Simulation summary

Ni2H [P4/nmm], double counting: fixed, kelvin: 600 / PBEsol+DMFT at 600 K with a fixed double counting / magnetic ions' share of the states at the poorer edge of the gap by DMFT, taken as 0 if there is no gap or a wide band sets it 0.0 %
AsF<sub>9</sub>S<sub>2</sub> [P2<sub>1</sub>, monoclinic] / r2SCAN+D4 / volume 15.3 Å³ per atom
2H-LiTaSe2 [P63/mmc] / r²SCAN / shear modulus 52.8 GPa / Young's modulus 128 GPa
Pd<sub>4</sub>Se [P-42<sub>1</sub>c, tetragonal] / PBE / density 10.37 g/cm³ / energy above competing phases -12 meV/atom / cohesive energy 3.65 eV/atom / states at Fermi level 0.48 per eV per atom [experiment: density 10.74 g/cm³ (pycnometry)]
HKMnO [Cmce, orthorhombic] / HSE06 / calculated least direct gap 3.14 eV
Pt<sub>2</sub>Se<sub>3</sub>Tl [P-3m1, trigonal] / PBE / volume 25.4 Å³ per atom
beta-MnNaO<sub>2</sub> / r2SCAN+U / largest atomic moment 3.31 μB / magnetisation 0.00 T / lead of parallel spins over the best other order -75 meV per magnetic atom [experiment: MnNaO2 (C2/m): ordered moment 2.92 μB (for Mn, neutron powder diffraction)]
Cl<sub>5</sub>CuLi<sub>4</sub> [P3m1, trigonal] / r²SCAN / calculated band gap 2.84 eV
CaCl<sub>6</sub>Pd [R-3, rhombohedral] / r2SCAN+rVV10 / density 3.15 g/cm³ / cohesive energy 3.19 eV/atom
Br<sub>3</sub>MgRb [P6<sub>3</sub>/mmc, hexagonal] / r2SCAN+rVV10 / volume 30.4 Å³ per atom
F<sub>4</sub>KMo [Immm, orthorhombic] / PBE / density 3.39 g/cm³ / energy above competing phases 2 meV/atom / cohesive energy 4.51 eV/atom
LiO<sub>5</sub>V<sub>2</sub> [C2, monoclinic] / r2SCAN+U / density 3.23 g/cm³ / energy above competing phases 44 meV/atom
SrBiO2Cl [I41/amd] / r2SCAN+rVV10 / energy of formation -2.26 eV per atom
CaGe<sub>2</sub>MnZn [I-4m2, tetragonal] / r²SCAN / energy of formation -0.45 eV per atom
SbSeI [C2/m] / diffusion Monte Carlo on cohesion (with LDA's fixed nodes) / cohesive energy by diffusion Monte Carlo 2.47 eV per atom
H<sub>2</sub>Si<sub>2</sub>CO<sub>3</sub> [C2, monoclinic] / PBE / energy of formation -1.65 eV per atom
Bi<sub>2</sub>GdIO<sub>4</sub> [P4/mmm, tetragonal] / PBE / density 8.25 g/cm³ / energy above competing phases -49 meV/atom / cohesive energy 4.70 eV/atom
O<sub>3</sub>PdZn<sub>2</sub> [P2/m, monoclinic] / PBE / volume 12.6 Å³ per atom
Li<sub>2</sub>NiSn [F-43m, cubic] / r²SCAN / energy of formation -0.32 eV per atom
NaSi [P-43n] / r²SCAN / energy above competing phases -59 meV/atom
Eu<sub>2</sub>In [Pnma, orthorhombic] / PBE / largest atomic moment 6.92 μB / magnetisation 0.00 T / size of the spin polarisation at Fermi level 0.0 % / lead of parallel spins over the best other order -8 meV per magnetic atom [experiment: saturation moment per atom 4.8 μB (saturation magnetisation)]
Br<sub>5</sub>Cs<sub>6</sub>F<sub>7</sub>V<sub>2</sub> [Amm2, orthorhombic] / r2SCAN+U (remark: the magnetic order is undecided) / net moment 0.20 μB per atom
Ga<sub>2</sub>H<sub>7</sub>Na [P2<sub>1</sub>, monoclinic] / r²SCAN / shear modulus 4.2 GPa / Young's modulus 10 GPa
CrMoNa<sub>2</sub>S<sub>4</sub> [R-3m, rhombohedral] / r²SCAN / density 3.58 g/cm³ / cohesive energy 3.99 eV/atom
As<sub>3</sub>Be<sub>2</sub>CsMn<sub>2</sub> [P4mm, tetragonal] / r2SCAN+rVV10 / lead of the best altermagnetic order over the best other -0.1 meV per magnetic atom / mean altermagnetic splitting 0.211 eV / largest altermagnetic splitting 0.74 eV
rhombohedral AgBiSe2 [R-3m] / optB86b-vdW / volume 24.6 Å³ per atom [experiment: volume 24.77 Å³/atom (diffraction)]
Cl<sub>6</sub>CrCs<sub>2</sub>K [Fm-3m, cubic] / r2SCAN+U+rVV10 / energy of formation -2.00 eV per atom
IrSeI [F-43m] / optB86b-vdW / net moment 0.00 μB per atom
CeBe2C2 [Fddd] / PBE / net moment 0.02 μB per atom
alpha-FeHO<sub>2</sub> / r2SCAN+U / volume 8.7 Å³ per atom [experiment: volume 8.55 Å³/atom (298 K, diffraction)]
FePSr [P6<sub>3</sub>/mmc, hexagonal] / r²SCAN / density 4.45 g/cm³ / energy above competing phases 243 meV/atom / cohesive energy 3.90 eV/atom / states at Fermi level 0.68 per eV per atom
orthorhombic Co<sub>2</sub>Si / PBE / volume 10.6 Å³ per atom [experiment: volume 10.89 Å³/atom (diffraction)]